Simulation summary

Cs3(P2O2F10)(PF6) (P-1, no. 2), (111)-oriented surface | DFT-r2SCAN | surface energy γ 0.13 J/m^2
TiSeI (P21/c, no. 14), nonmagnetic calculation | r2SCAN+rVV10 | cell volume per atom 26.5 A^3/atom
TiV6O17 (C2/m, no. 12) | r2SCAN+D4 | cell volume per atom 12.9 A^3/atom
LuPt2CdBi2 (I-42d, no. 122) | Meep, on r2SCAN+rVV10 | polarization extinction ratio (PER) of the wire grid at 248 nm 30.5 dB | wire-grid transmission for the passed polarisation at 248 nm 44 %
CuMgVO4(OH) (P212121) | DFT-r2SCAN | largest atomic magnetic moment 0.68 μ_B | magnetization 0.13 T | magnetic energy difference ΔE = E_other − EFM (lowest-energy other order) 1 meV per magnetic atom
ordered Sn0.75Ge0.25Te (R3m, no. 160), temperature: 300 | Boltzmann equation in r2SCAN | directionally averaged lattice thermal conductivity κL at room temperature from the r2SCAN phonon BTE 1.03 W/(m K) | worst-direction phonon thermal conductivity kph at room temperature (Boltzmann transport, r2SCAN) 0.77 W/(m K) | κL anisotropy (max/min) at room temperature from the r²SCAN phonon BTE 1.50 | mean relative spectral width of the phonon modes at room temperature from Boltzmann transport theory at the r²SCAN level 4.72 % | fractional contribution of intermode tunnelling to κph at room temperature from the phonon Boltzmann equation in r2SCAN 24.04 %
Te3Se3 (130) surface (Cm, no. 8) | r2SCAN+rVV10 | surface energy γ 0.14 J/m^2
SrRhGa2Al4 (P4/mmm) | DFT-PBEsol | total magnetic moment per atom 0.00 Bohr magnetons per atom
cubic yttrium oxide, temperature: 300 | DFT-HSE06 | highest principal lattice thermal conductivity at room temperature from the Peierls–Boltzmann equation with the HSE06 hybrid functional 12.95 W/(m K) | average isotopically pure lattice thermal conductivity at room temperature (BTE, HSE06) 13.04 W/(m K) | Γ_4ph/Γ_total of heat-carrying modes (300 K, BTE, HSE06) 2.0 % | thermal-conductivity-weighted median phonon mean free path at room temperature from HSE06 BTE calculations 126.5 nm | κ_lat (a axis, 300 K, HSE06 BTE) 12.95 W/(m K) | lattice thermal conductivity along the b axis at room temperature from the Boltzmann transport equation with HSE06 12.95 W/(m K) [observed: thermal conductivity = 13.6 W/(m K) (295 K)]
ZrNbCuSi2As2 (001) surface (P4/nmm, no. 129) | DFT-r2SCAN | surface energy γ 0.86 J/m^2
RbCrTiV2O8 (Cm), temperature: 300 | Boltzmann equation in r2SCAN+U (remark: without scattering by spins) | orientation-averaged phonon thermal conductivity at room temperature from r²SCAN+U Boltzmann transport calculations 8.17 W/(m K) | r2SCAN+U phonon thermal conductivity at room temperature in the direction of poorest heat conduction 4.51 W/(m K) | κL,max/κL,min (r2SCAN+U, 300 K) 3.3
HgGaAlSiAs4 (102) surface (I-4, no. 82) | DFT-r2SCAN (remark: may be polar) | surface energy γ 0.72 J/m^2
In2GeTe3 (Immm), (001) surface | DFT-r2SCAN | work function 4.51 eV
NaTl2AgMo9Se11 (Cc), temperature: 300 | DFT-r2SCAN | c-axis lattice thermal conductivity at room temperature from the Boltzmann transport equation with r2SCAN 0.30 W/(m K)
NaTaNb2O5F6 (10-1) surface (C2/c, no. 15) | DFT-r2SCAN | surface energy γ 0.45 J/m^2
Cu3Sn (P63/mmc, no. 194) | DFT-r2SCAN | E_f 0.03 eV/atom [observed: Cu3Sn (ε): formation enthalpy = -31 kJ/mol (298 K)]
Na2Nd2TbTe2Se3 (R3m) | DFT-r2SCAN | E_f -1.83 eV/atom
Cr3MoO6 (R3, no. 146) | DFT-r2SCAN | total magnetic moment per atom 0.00 Bohr magnetons per atom
SnN2 (P-6m2) | DFT-r2SCAN | density 6.84 g/cc | energy of cohesion 3.53 eV/atom | D(EF) 0.323 per eV per atom
Y4C7 (P21/c) | DFT-HSE06 | calculated min. direct gap 1.23 eV | calculated E_gap with SO coupling 1.18 eV
Mo3Al2Si4 (C222, no. 21) | DFT-r2SCAN | bulk modulus B0 198 GPa
WC-type CrC (P-6m2), (30-31) surface, no spin | DFT-r2SCAN | surface energy γ 3.32 J/m^2
ordered In0.125Ga0.875N (001) surface (Cm, no. 8) | DFT-r2SCAN | surface energy γ 1.74 J/m^2
CaMn2N2 (P-3m1) | DFT-HSE06 | calculated min. direct gap 1.37 eV